DFT results

PBEsol gives Rh2O3 [#167] (+1% biaxial strain in the (10-10) plane) a volume of 10.7 Å³ per atom.
SevenNet-l3i5+D3(BJ) (machine-learned potential) predicts that ScZnInO4 [#160] (-2.4% uniaxial strain along [11-20]) has a volume of 12.7 Å³ per atom.
LDA gives Co2Au2In3Al3 [#6] (+2.4% biaxial strain in the (001) plane) a volume of 17.3 Å³ per atom.
PBE predicts that Sc8P3I3 [#12] (-0.5% uniaxial strain along [001]) has a volume of 23.7 Å³ per atom.
PET-OMat-S (machine-learned potential) predicts that MnPdPtNi [#47] has a volume of 13.9 Å³ per atom.
PET-OMAD-S (machine-learned potential) gives ZnSiBi2 [I-42d] a volume of 30.1 Å³ per atom.
MACE-MPA-0 (machine-learned potential) predicts that HfSn2GeO8 [Pmmm] has a volume of 12.0 Å³ per atom.
GFN1-xTB (tight binding) predicts that ordered WS1.5Se0.5 [#8] has a volume of 17.3 Å³ per atom.
PBE gives Cs6OCl4 [#167] (+2% biaxial strain in the (0001) plane) a volume of 42.2 Å³ per atom. Experiment gives unstrained Cs6OCl4 (R-3c) a volume of 38.18 Å³/atom (diffraction).
PBEsol predicts that AgLiZnS2 [#119] has a volume of 16.8 Å³ per atom.
LDA predicts that NiAl [#166] (+1.6% biaxial strain in the (0001) plane) has a volume of 12.1 Å³ per atom. Experimentally, unstrained NiAl (Pm-3m) has a volume of 11.96 Å³/atom (diffraction).
MACE-MPA-0 (machine-learned potential) predicts that Sr2ZrRuO6 [#12] (+1.5% uniaxial strain along [100]) has a volume of 13.6 Å³ per atom.
PBE predicts that Dy4Ni9Si5 [R-3m] has a volume of 14.5 Å³ per atom.
PBEsol predicts that In2GaBAs4 [#82] (-2% biaxial strain in the (100) plane) has a volume of 21.9 Å³ per atom.
rigid-ion Morse (force field) predicts that ilmenite-type ZnGeO3 has a volume of 9.7 Å³ per atom.
PBE gives ordered In0.25Al0.75N [#6] a volume of 11.9 Å³ per atom.
MACE-MPA-0 (machine-learned potential) gives Bi2RuLaO6 [#146] a volume of 15.4 Å³ per atom.
MACE-MPA-0 (machine-learned potential) predicts that Al3NP2 [#21] has a volume of 16.6 Å³ per atom.
PBEsol predicts that PbTi2SnO6 [P4/mmm] (at 6 GPa) has a volume of 11.6 Å³ per atom.
PBE+D3(BJ) predicts that BiSbSeTe2 [Cm] has a volume of 30.5 Å³ per atom.
PET-MAD-S 1.6 (machine-learned potential) predicts that Hf3Nb3Al2C4 [#164] (+0.75% uniaxial strain along [0001]) has a volume of 14.3 Å³ per atom.
MACE-MPA-0 (machine-learned potential) predicts that ordered In0.5Ga0.5P [#156] has a volume of 23.8 Å³ per atom.
SCAN predicts that LiGaTe2 [#166] has a volume of 24.6 Å³ per atom.
MACE-MPA-0 (machine-learned potential) gives HfSnSi2O8 [#119] (-1% uniaxial strain along [001]) a volume of 11.0 Å³ per atom.
WC predicts that strontiofluorite (SrF2) has a volume of 15.9 Å³ per atom. Experimentally, it has a volume of 16.26 Å³/atom (diffraction).
MACE-MPA-0 (machine-learned potential) predicts that EuGeN2 [#156] (+1.2% uniaxial strain along [1-100]) (remark: doubtful: it relaxed to a cell whose proportions differ from the given one's by over 8%) has a volume of 16.1 Å³ per atom.
PBEsol gives DyCeFe2Si2 [#99] (+0.5% biaxial strain in the (001) plane) a volume of 17.3 Å³ per atom.
rigid-ion Morse (force field) gives forsterite (Mg2SiO4) [#62] (at 4.5 GPa) a volume of 10.2 Å³ per atom. In experiments on Mg2SiO4 (Pnma) at ambient pressure, the volume is 10.34 Å³/atom (diffraction).
PBE gives Pt2Al3 [#164] a volume of 16.3 Å³ per atom.
MEAM (force field) predicts that CoPd [#12] has a volume of 12.9 Å³ per atom.
PET-OMat-S (machine-learned potential) gives AuAgIn6 [#166] a volume of 26.7 Å³ per atom.
GFN1-xTB (tight binding) predicts that SiGe [Pmma] (-1% biaxial strain in the (001) plane) has a volume of 22.9 Å³ per atom.